Calculated properties

Within r2SCAN, Nb2CuZn3 [#194] is found to have a lattice parameter a of 5.032 angstrom, a c-axis lattice parameter of 7.901 angstrom, a density ρ of 8.540 g/cm^3, a mean nearest-neighbour (NN) spacing of 2.604 angstrom and a separation of the closest pair of atoms of 2.466 angstrom.
Within HSE06, CsAlCl4 (cesium aluminum chloride) [#62] is found to have a lattice parameter a of 11.92 angstrom, a unit-cell edge length b of 7.244 angstrom, a c-axis lattice parameter of 9.624 angstrom, a density ρ of 2.411 g/cm^3, a mean nearest-neighbour (NN) spacing of 2.401 angstrom and a separation of the closest pair of atoms of 2.134 angstrom. Experimentally, it has a = 11.641, b = 7.116, c = 9.373 Å (diffraction, on the paper's own axes).
Within r2SCAN, Ta replacing Sc (8-fold site) in Sc4AgZnGa2 [#166] (1 in 16) is found to have a lattice parameter a of 4.738 angstrom, a c-axis lattice parameter of 23.11 angstrom, a mean dopant–neighbour distance over the 8 closest atoms of 2.874 angstrom and a change in cell volume per atom of -1.233 %.
Be2H4BNO3F2 [#146] was studied in r²SCAN+D3(BJ), where its lattice parameter a equals 4.438 angstrom and its c-axis lattice parameter equals 18.93 angstrom.
Within r2SCAN, TaCo2In [#225] is found to have a lattice parameter a of 6.128 angstrom, a density ρ of 11.94 g/cm^3, a mean nearest-neighbour (NN) spacing of 2.654 angstrom and a separation of the closest pair of atoms of 2.654 angstrom.
La4CoCl5 [#12] was studied in r2SCAN, where its lattice parameter a equals 17.50 angstrom, its unit-cell edge length b equals 4.462 angstrom and its c-axis lattice parameter equals 8.562 angstrom.
Within r2SCAN, KLiRhF6 [P312] is found to have a lattice parameter a of 5.195 angstrom, a c-axis lattice parameter of 5.829 angstrom, a density ρ of 3.206 g/cm^3, a mean nearest-neighbour (NN) spacing of 2.012 angstrom and a separation of the closest pair of atoms of 1.919 angstrom.
Within r2SCAN, Co replacing Ir in Ba2Ir3O9 [#197] (1 in 6) is found to have a lattice parameter a of 9.384 angstrom, a mean dopant–neighbour distance over the 6 closest atoms of 1.906 angstrom and a change in cell volume per atom of -2.132 %.
Ca replacing Pt in tetragonal platinum monosulfide (1 in 16) was studied in r2SCAN, where its lattice parameter a equals 3.525 angstrom, its c-axis lattice parameter equals 6.150 angstrom, its mean dopant–neighbour distance over the 4 closest atoms equals 2.650 angstrom and its change in cell volume per atom equals 2.321 %.
Within r2SCAN, Lu replacing Sc in delafossite ScCuO2 [#166] (1 in 7) is found to have a lattice parameter a of 3.246 angstrom, a c-axis lattice parameter of 17.04 angstrom, a mean dopant–neighbour distance over the 6 closest atoms of 2.206 angstrom and a change in cell volume per atom of 1.919 %.
Sb replacing S (site 1 of 3) in γ-lithium orthothiophosphate (1 in 16) was studied in HSE06, where its lattice parameter a equals 7.616 angstrom, its unit-cell edge length b equals 6.764 angstrom, its c-axis lattice parameter equals 6.273 angstrom, its average distance from the dopant site to its nearest neighbor equals 2.468 angstrom and its change in cell volume per atom equals 2.697 %.
Within r2SCAN, Se substituting for O in rutile VO2 [P42/mnm] (25% Se) is found to have a lattice parameter a of 5.114 angstrom, a c-axis lattice parameter of 2.833 angstrom, a mean dopant–neighbour distance over the 3 closest atoms of 2.565 angstrom and a change in cell volume per atom of 23.61 %.
Within r2SCAN, PtCu6 [#139] is found to have a lattice parameter a of 2.727 angstrom, a c-axis lattice parameter of 22.71 angstrom, a density ρ of 11.34 g/cm^3, a mean nearest-neighbour (NN) spacing of 2.499 angstrom and a separation of the closest pair of atoms of 2.477 angstrom.
Within rVV10, SeS (selenium monosulfide) [#1] is found to have a lattice parameter a of 4.161 angstrom, a unit-cell edge length b of 4.253 angstrom and a c-axis lattice parameter of 9.693 angstrom.
Within r2SCAN, Ga replacing Sn in CaMn2SnO6 [#146] (1 in 4) is found to have a lattice parameter a of 5.239 angstrom, a c-axis lattice parameter of 14.08 angstrom, a mean dopant–neighbour distance over the 6 closest atoms of 2.029 angstrom and a change in cell volume per atom of -2.860 %.
Within r2SCAN, PdRhSe3 [#148] is found to have a lattice parameter a of 6.391 angstrom, a c-axis lattice parameter of 16.78 angstrom, a density ρ of 7.492 g/cm^3, a mean nearest-neighbour (NN) spacing of 2.491 angstrom and a separation of the closest pair of atoms of 2.478 angstrom.
Ag3In [P63/mmc] was studied in r2SCAN, where its lattice parameter a equals 5.934 angstrom, its c-axis lattice parameter equals 4.809 angstrom, its density ρ equals 9.927 g/cm^3, its mean nearest-neighbour (NN) spacing equals 2.941 angstrom and its separation of the closest pair of atoms equals 2.933 angstrom.
Within r2SCAN, Bi substituting for Pb (site 4 of 7) in Pb7S3SeTe3 [Cm] (1 in 21) is found to have a lattice parameter a of 7.643 angstrom, a unit-cell edge length b of 4.388 angstrom, a c-axis lattice parameter of 25.52 angstrom, a mean dopant–neighbour distance over the 6 closest atoms of 2.941 angstrom and a change in cell volume per atom of 0.072 %.
A substitutional Cl dopant (site 2 of 2) in hexagonal graphite (carbon) (1.56% Cl) was studied in r²SCAN+rVV10 (remark: doubtful: the cell's symmetry or starting geometry may have kept it from a lower structure), where its lattice parameter a equals 2.473 angstrom, its c-axis lattice parameter equals 6.667 angstrom, its mean dopant–neighbour distance over the 3 closest atoms equals 1.707 angstrom and its change in cell volume per atom equals 1.384 %.
Within HSE06, K3CuC4N4 [#161] is found to have a lattice parameter a of 9.896 angstrom and a c-axis lattice parameter of 17.07 angstrom.
Se replacing S in LaAsS [#62] (1 in 8) was studied in r2SCAN, where its lattice parameter a equals 17.87 angstrom, its unit-cell edge length b equals 3.985 angstrom, its c-axis lattice parameter equals 4.093 angstrom, its mean dopant–neighbour distance over the 5 closest atoms equals 2.979 angstrom and its change in cell volume per atom equals 0.933 %.
Ag3Al [#12] was studied in r2SCAN, where its lattice parameter a equals 5.732 angstrom, its unit-cell edge length b equals 5.731 angstrom and its c-axis lattice parameter equals 8.590 angstrom.
Cl substituting for Se (site 2 of 4) in HfSnS2Se2 [P3m1] (1 in 16) was studied in r²SCAN+D3(BJ), where its lattice parameter a equals 3.723 angstrom, its mean dopant–neighbour distance over the 3 closest atoms equals 2.753 angstrom and its change in cell volume per atom equals -0.053 %.
RuCo2NiAl4 [C2] was studied in r2SCAN (remark: doubtful), where its lattice parameter a equals 5.759 angstrom, its unit-cell edge length b equals 11.32 angstrom and its c-axis lattice parameter equals 2.949 angstrom.